* pyrite-type SiN2, Ni_{Si} center, 1 in 16: DD-r2SCANH calculated largest gap near E_F 3.832 eV, calculated energy gap between occupied and unoccupied states 3.576 eV
* Rb3PtH5 in P4/mbm, Ga substituting for Pt, 1 in 4: r²SCAN calculated largest gap near E_F 2.753 eV, calculated energy gap between occupied and unoccupied states 0.136 eV
* Ga6AlN7 in R3m, Si_{N} center (site 1 of 7), 4.76% Si: HSE12 (remark: doubtful: a missing or small moment may come from starting with too little spin, or none) calculated largest gap near E_F 1.495 eV
* Fr2NaAlCl6 in Fm-3m, Pb_{Na} center, 1 in 4: HISS calculated largest gap near E_F 5.440 eV, calculated energy gap between occupied and unoccupied states 0.000 eV, total magnetization of the cell 1 Bohr magnetons, largest local spin magnetic moment μ_spin 0.329 Bohr magnetons
* monoclinic Ga2S3 in Cc: GGA-PBEsol calculated largest gap near E_F 1.760 eV, calculated energy gap between occupied and unoccupied states 1.760 eV [observed: band gap = 3.05 eV (monoclinic, single crystal, 300 K, thermoreflectance)]
* Ga5P3Se3 in Pm: HSE calculated largest gap near E_F 1.593 eV, calculated energy gap between occupied and unoccupied states 1.593 eV
* YAgZrS4 in Imma, neutral V_{Y} center, 28-atom cell: r²SCAN calculated largest gap near E_F 1.018 eV, calculated energy gap between occupied and unoccupied states 0.000 eV
* Ba4GaTaO8 in Cmmm, Rb substituting for Ba (site 1 of 2), 12.5% Rb: HISS calculated largest gap near E_F 3.019 eV, calculated energy gap between occupied and unoccupied states 2.577 eV, total magnetization of the cell 1 Bohr magnetons, largest local spin magnetic moment μ_spin 0.833 Bohr magnetons
* NiZrF6 in R-3: MN15 calculated largest gap near E_F 7.681 eV, calculated energy gap between occupied and unoccupied states 7.681 eV, largest local spin magnetic moment μ_spin 1.792 Bohr magnetons
* Sr3Hf3HO8 in P1, close pair: HSE (remark: doubtful: the cells may differ in a second way, such as a distortion that only some of them made, so their differences needn't come from the stated change) calculated largest gap near E_F 4.057 eV, calculated energy gap between occupied and unoccupied states 0.851 eV
* In3Ga2N5 in I-4m2: HISS calculated largest gap near E_F 1.808 eV, calculated energy gap between occupied and unoccupied states 1.808 eV
* Ca2SnO4 (calcium orthostannate) in Pbam, Ba_{Ca} center, 1 in 8: DD-RSH-CAM calculated largest gap near E_F 5.787 eV, calculated energy gap between occupied and unoccupied states 5.787 eV [observed: undoped Ca2SnO4 (Pbam): band gap = 5.05 eV]
* chalcopyrite silver indium sulfide in I-42d, Na_{Ag} center, 10% Na: r2SCAN+rVV10 calculated largest gap near E_F 0.894 eV, calculated energy gap between occupied and unoccupied states 0.894 eV [observed: undoped AgInS2 (chalcopyrite, I-42d): band gap = 1.91 eV (300 K, direct, photoconductivity)]
* beta-selenium dioxide: LDA calculated largest gap near E_F 3.319 eV, calculated energy gap between occupied and unoccupied states 3.319 eV
* tetragonal Na3SbS4 in P-421c, neutral H interstitial, 32-atom cell: LDA (remark: doubtful) calculated largest gap near E_F 0.732 eV
* TiRuO3 in R-3: DD-RSH-CAM calculated largest gap near E_F 1.908 eV, calculated energy gap between occupied and unoccupied states 1.908 eV
* ordered Ga0.75Al0.25P in P3m1: HSE calculated largest gap near E_F 2.141 eV, calculated energy gap between occupied and unoccupied states 2.141 eV
* Mg4HfSnO8 in F-43m, neutral O vacancy (next to 1 Hf and 3 Mg), 28-atom cell: HSE calculated largest gap near E_F 2.943 eV, calculated energy gap between occupied and unoccupied states 1.350 eV
* ordered Rb0.5K0.5Cl in Fm-3m: TASK calculated largest gap near E_F 8.461 eV, calculated energy gap between occupied and unoccupied states 8.461 eV
* Zn14MgSi13O42 in R3: CAM-B3LYP calculated largest gap near E_F 6.099 eV, largest local spin magnetic moment μ_spin 0.273 Bohr magnetons
* ordered ZnS0.375Te0.625 in Pm, neutral V_{Zn} center (site 8 of 8), 32-atom cell: GGA-PBEsol calculated largest gap near E_F 0.513 eV, calculated energy gap between occupied and unoccupied states 0.000 eV
* In3Ga2AlAs6 in Pm, Ge_{As} center (site 4 of 6), 1 in 24: HSE calculated largest gap near E_F 0.412 eV, calculated energy gap between occupied and unoccupied states 0.000 eV
* V5S8 (pentavanadium octasulfide) in C2/m, Li_{V} center (site 1 of 3), 1 in 10: HSE calculated largest gap near E_F 0.755 eV, calculated energy gap between occupied and unoccupied states 0.755 eV, total magnetization of the cell 14 Bohr magnetons, largest local spin magnetic moment μ_spin 1.974 Bohr magnetons
* Sc3Al3WO12 in R3: GW (G0W0@r2SCAN) calculated largest gap near E_F 5.267 eV, calculated energy gap between occupied and unoccupied states 5.267 eV